According to r2SCAN meta-GGA, intermetallic Y<sub>2</sub>CoIr (space group Fm-3m, no. 225) has a volume per atom of 20 Å3/atom.
At the r2SCAN meta-GGA level, the cesium rhodium neptunium sulfide CsRhNp<sub>2</sub>S<sub>4</sub> (space group Cmcm, no. 63) shows a volume per atom of 25 Å3/atom.
According to r2SCAN meta-GGA, intermetallic Sc<sub>2</sub>ZnSn (space group P4/mmm, no. 123) has a volume per atom of 20 Å3/atom.
According to r2SCAN meta-GGA, intermetallic Y<sub>2</sub>Pd<sub>2</sub>Ga (space group Immm, no. 71) has a volume per atom of 21 Å3/atom.
According to r2SCAN meta-GGA, Ac1 La1 O2 Te1 (space group I4mm, no. 107) has a volume per atom of 24 Å3/atom.
At the r²SCAN+U level, Al2 Mn1 O24 P6 Sb2 (space group R-3, no. 148) shows a volume per atom of 12 Å3/atom.
When Ba7 Br2 O15 Ru4 (R-3m) is measured, the volume is 18.31 Å³/atom (diffraction). According to r2SCAN meta-GGA, Ba7 Br2 O15 Ru4 (space group R-3m, no. 166) has a volume per atom of 18 Å3/atom.
According to r²SCAN+rVV10, As2 Ba1 La1 Se6 (space group P2<sub>1</sub>/c, no. 14) has a volume per atom of 27 Å3/atom.
According to r2SCAN meta-GGA, As3 C3 Cr2 Ta4 (space group C2/c, no. 15) has a volume per atom of 14 Å3/atom.
At the r2SCAN meta-GGA level, Ti6VSb (space group Amm2) shows a volume per atom of 18 Å3/atom.
At the r2SCAN meta-GGA level, the yttrium nickel platinum arsenide Y<sub>2</sub>Ni<sub>3</sub>PtAs<sub>4</sub> (space group P-4m2, no. 115) shows a volume per atom of 17 Å3/atom.
According to r²SCAN+rVV10, K4BeBi2 (space group R-3m) has a volume per atom of 41 Å3/atom.